Sr2Mg17 (P63/mmc): calculated and measured properties

Volume. Calculations give 25.75 Å³/atom with DFT-r2SCAN. Measurements give 26.19 Å³/atom (diffraction).